La2NiPdMn2Ge4 (space group C222, no. 21) / HISS (remark: doubtful) / ΔE_mix vs. I-4m2 LaPdMnGe2 and I-4m2 LaNiMnGe2: -1.856 meV atom⁻¹
CaAl2C2 (space group P-3m1, no. 164) / HSE06 / calculated minimum vertical band gap: 2.766 eV
Rb2Te5 (space group C2/m, no. 12) / r2SCAN / lowest zone-center optical phonon frequency (negative if imaginary): 42.83 cm^-1
CaNi4O8 (space group R-3m), +1.5% biaxial strain in the (0001) plane / r2SCAN / highest spin magnetic moment among all atomic sites: 1.692 μ_B / strain-induced change in total energy: 5.428 meV atom⁻¹ / avg. in-plane stress (+ = tension): 4.832 GPa
double perovskite NaLa2TaO6, -1.6% biaxial strain in the (010) plane / r2SCAN / strain-induced change in total energy: 4.064 meV atom⁻¹ / avg. in-plane stress (+ = tension): -2.995 GPa
Ag2ZnSiS2Te2 (space group Fmm2, no. 42) / r2SCAN / formation energy: -0.34 eV/atom
Cs3RbH4Po4 (space group Imm2, no. 44) / PBEsol / ΔE_mix vs. Amm2 RbHPo and Amm2 CsHPo: 2.056 meV atom⁻¹
YCuOS (space group P4/nmm, no. 129) / PET-OMat-S (machine-learned potential) (remark: without LO-TO splitting) / highest Γ-point phonon frequency: 531 cm^-1
Y4PSbBi2 (space group P2/m, no. 10) / PBEsol / average DOS within approximately ±0.4 eV of the Fermi level: 0.218 states/eV per atom / highest zone-center phonon frequency of the computed cell: 233.7 cm^-1
HfSeTe (space group P-3m1, no. 164) / optB88-vdW / V/N: 28.5 Å^3/atom
Mn4Fe2AlPb (space group I4/mmm, no. 139) / SevenNet-0 (machine-learned potential) / B0: 143 GPa
Ag4Sn2Se3STe2 (space group P1, no. 1) / HSE06 / V/N: 29.4 Å^3/atom
elemental nitrogen (space group C222_1, no. 20), at 2 GPa / DD-RSH-CAM / calculated minimum vertical band gap: 14.53 eV [experimental value: N2 (Pa-3): optical gap = 8.5 eV (film, 6 K, VUV absorption)]
Ba3ZrSnPbO9 (space group P3m1, no. 156) / TASK (remark: doubtful) / hole eff. mass (directional harmonic avg.): 1.240 m_0
Na2YBiO4 (space group P2/m, no. 10) / HSE06 / calculated minimum vertical band gap: 3.385 eV
Na4AuIBrCl (space group P2/m) / HSE06 (remark: doubtful: it includes the strain energy of another functional's geometry) / ΔE_mix vs. P2/m Na4AuBr2Cl and P2/m Na4AuI2Cl: -2.534 meV atom⁻¹